DFT results

formula, symmetry, theory, result, lab value
Ag4Hg3Sn2Se9, P1, r²SCAN+rVV10, mass per unit volume 6.79 g/cc; energy above the lowest-energy combination of other phases 28 meV per atom; energy of cohesion 2.81 eV atom⁻¹, -
VRe2O9, P4/ncc, r²SCAN+rVV10, mean atomic volume 13.0 Å3/atom, "VRe2O9 (Cmc21): volume 15.43 Å³/atom (293 K, diffraction)"